Simulation summary

Task: estimate the HSE06 on r2SCAN geometries result for an H atom (neighbours Zn at 1.64 Å (which has 3 O), Zn at 1.69 Å (3 O); nearest O at 2.67 and 2.79 Å) at an O vacancy holding one H (charge 0; as H on metal; the missing O was bonded to 4 Zn; nearest metals Zn at 1.7 Å, Zn at 1.8 Å, Zn at 2.3 Å, Zn at 3.2 Å and Zn at 3.4 Å) in amorphous InZnO_x (In/Zn = 1/2) (remark: a learned potential made the glass; this form is never the stable one in HSE06).
Answer: s contribution to the local spin moment in the PAW sphere 0.002 electrons

Task: estimate the PBEsol on HSE06 geometries result for a pair made of germanium on the gallium site and a missing gallium atom in monoclinic gallia (charge -1, spin 1/2, on the Ga site with 4 O at a mean 1.84 Å and the Ga site with 4 O at a mean 1.84 Å, about Cs symmetry, nucleus: Ga with 4 O at 1.83 to 1.87 Å, 4.14 Å from the atom with the most spin, mean of 2 alike) (remark: this charge is never the stable one; the sign means little, as η is near 1).
Answer: C$_{Q}$(⁶⁹Ga) 15.3 MHz

Q: What does r2SCAN give for glide on (111) with slip vector 1/6[11$\bar{2}$] in germanium (space group Fd$\bar{3}$m) (glide set, ε$_{⊥}$ = −3% (tension positive), work against the corresponding fixed normal stress included) (remark: not checked against measurements)?
A: The unstable SFE with out-of-plane relaxation only is 1816 mJ/m², the normalised shear displacement at the peak of the γ-line, out-of-plane relaxation only is 0.5, the theoretical shear strength from the maximum slope of the γ-surface slip path, with relaxation only perpendicular to the slip plane is 25.30 GPa and the generalized stacking fault energy (GSFE) at the end of the slip path, relaxed only normal to the fault plane is 102 mJ/m².

Q: What does r2SCAN with HSE06 band edges give for silicon on the dysprosium site in cubic dysprosium(III) oxide (Wyckoff 24d, CN = 6 (O), d$_{avg}$ = 2.28 Å, μ$_{i}$ = μ$_{i}$(elemental phase)) (remark: the guest's 4f shell is frozen; not checked against measurements)?
A: The formation energy (E$_{F}$ = E$_{g}$/2) is 3.02 eV and the favored charge state for the Fermi level at the gap center is 1 e.

Q: What does r2SCAN give for Li$_{2}$Pd (space group P6/mmm) (remark: the lattice has imaginary phonons at 295 K in one or more functionals)?
A: The lattice parameter along the a axis is 4.226 Å and the unit-cell edge length c is 2.681 Å.
In experiments on Li2Pd (P6/mmm), a = 4.222, c = 2.724 Å (diffraction).

Q: What does r2SCAN give for an O atom (bonded to 1 In, 1 Ga and 2 Zn; 2.72 Å from the defect) at an O vacancy holding two H (charge 0; as two H on metals; the missing O was bonded to 4 In; nearest metals In at 2.1 Å, In at 2.3 Å, In at 2.3 Å, In at 2.5 Å and Zn at 3.5 Å) in reduced-density amorphous InGaZnO$_{4}$ (ρ = 5.53 g cm⁻³) (remark: not checked against measurements; a learned potential made the glass; the structure isn't a minimum in HSE06; with the core hole its sign may differ)?
A: The O 1s XPS binding energy shift (initial-state approximation) referenced to the mean of all O sites in the defect-free film is 0.02 eV and the initial-state O 1s core-level binding energy shift relative to the same atom in the defect-free structure is -0.08 eV.

Q: What does r2SCAN ΔSCF on r2SCAN+rVV10 geometries give for a C atom (in C7H11HfO2; bonded to 3 C and Hf) of the adsorbed product of the step O-Hf(MeCp)2(OMe)* + H2O → O-Hf(MeCp)(OH)(OMe)* + MeCpH (earlier: Hf(MeCp)2Me(OMe) binds at O-H and loses Me as CH4) on (101) surface of α-cristobalite SiO$_{2}$ with a single-silanol density of 4.9 nm⁻² (surface coverage 0.61 nm⁻²) (remark: its lab check passed, but had no case like this; the product may have lower forms)?
A: The C 1s binding energy (referenced to the vacuum level of the adsorbate-free surface, calibrated to one measured line) is 290.66 eV.

Task: estimate the scalar-relativistic CCSD(T) result for a two-atom system of uncharged Zr and Nb in free space (lowest-energy state found, classical scattering from the repulsive branch, as a function of c.m. collision energy) (remark: not checked against measurements).
Answer: diffusion cross section at 100 eV 4.61 Å², diffusion cross section at 300 eV 3.04 Å² and diffusion cross section at 1000 eV 1.70 Å²

Q: What does RPBE on rescaled r2SCAN geometries give for a suspended (101)-oriented film, 1.12 nm in thickness, of copper dialuminide (space group I4/mcm) (atomic layers: 18, termination: Al on Cu (both surfaces), as-cut outer layer spacing: 0.34 Å) (remark: not checked against measurements; partly reconstructed from the ideal cut)?
A: The excess energy with respect to bulk at 0 K is 0.166 eV per atom and the effective surface energy γ$_{eff}$ at 0 K (excess energy per nominal area) is 1.00 J/m2.

Q: What does r2SCAN give for the P63mc phase of ZnO incorporating 2.6×10²¹ Br atoms per cm³ in place of 6.25% of its O atoms (neutral dopants in a periodic supercell, undoped r2SCAN lattice parameters, without SOC) (remark: not checked against measurements)?
A: The folding-corrected band slope dE/dk at the Fermi surface relative to the undoped band's is 0.99, the Fermi-surface spectral weight of the unfolded band is 85 %, the proportion of the band's wavefunction weight on Br sites at E = E$_{F}$ is 2.0 % and the band weight on replaced host atom (undoped, at FS) is 3.7 %.

Task: estimate the r2SCAN+rVV10 result for an isolated slab with 2 metal-atom layers built from bulk ferroelectric Pca21 HfO$_{2}$ in the (111) orientation (polar axis ∥ c, 4 (O → 2 F)/45 Å² on each face, +/− faces defined by as-cut P) (remark: not checked against measurements; the film left that phase as it relaxed, and what it became depends on the search; the phase may yet survive in DFT).
Answer: deviation of the cation interplanar spacing d_1,2 from its bulk value (planes indexed from the surface with positive polarization charge) 9.7 %

Task: estimate the r2SCAN result for Y-doped wurtzite AlN with Y on 41.7% of cation sites (single-domain, fully relaxed Al$_{28}$Y$_{20}$N$_{48}$ supercell, one special quasi-random structure) (remark: the same calculation in r2SCAN+rVV10 missed its lab check).
Answer: piezoelectric tensor component d$_{33}$ 24.6 pm/V, piezoelectric tensor component d$_{31}$ -10.7 pm/V, piezoelectric tensor component d$_{15}$ -5.5 pm/V and thin-film piezoelectric coefficient d33,f along c, substrate-clamped 11.48 pm/V

Task: estimate the r2SCAN+rVV10 result for Ce-doped monoclinic ZrO$_{2}$ (P21/c) with 6.25% of cation sites substituted (epitaxially strained to the (111) plane of the polar phase at +1% biaxial strain, in its own lowest-energy orientation, single Zr$_{30}$Ce$_{2}$O$_{64}$ SQS).
Answer: theoretical density 6.172 g/cm3 and effective polar phonon frequency 331 cm⁻¹

Q: What does PBEsol on HSE06 geometries give for an N vacancy (charge +3; 2.3 Å into the amorphous Si3N4 from the interface at the N face (000-1) of Al0.25Ga0.75N; nearest its centre are N at 1.7 Å, Si at 2.2 Å and Si at 2.3 Å) in a stack of Al$_{0.25}$Ga$_{0.75}$N with Si$_{3}$N$_{4}$ films on its polar faces (remark: atoms' shifts narrowly missed their lab check; one small model of the interface; includes a wider rearrangement of the stack)?
A: The defect-induced initial-state N 1s core-level shift for one atom 2.8 Å from the defect center is 1.49 eV, the defect-induced initial-state N 1s core-level shift for one atom 2.9 Å from the defect center is 0.95 eV, the defect-induced initial-state N 1s core-level shift for one atom 3.0 Å from the defect center is 1.72 eV, the defect-induced initial-state Si 2p core-level shift for one atom 3.2 Å from the defect center is 1.40 eV, the defect-induced initial-state N 1s core-level shift for one atom 3.4 Å from the defect center is 1.35 eV and the defect-induced initial-state Si 2p core-level shift for one atom 3.4 Å from the defect center is 1.18 eV.

Q: What does rev-vdW-DF2//r2SCAN+rVV10 give for CoCp(CO)2 adsorbed on hydroxylated rutile SnO2(110), with 4.7 terminal OH and 4.7 bridging OH per nm² (non-dissociative adsorption, θ = 0.78 nm⁻²) (remark: not checked against measurements; the gap nearly closes, so it's sensitive to the cell and method; depends on the slab's thickness)?
A: The binding energy to the surface (negative if bound) is -0.53 eV.

Q: What does ωB97M-V//ωB97X-D3(BJ) give for the gas-phase ion-pair formation e⁻ + InMe2(NMe3) → InMe2⁻ + NMe3⁺ + e⁻ (remark: not checked against measurements)?
A: The E$_{th}$ (thermochemical, 0 K) is 7.18 eV.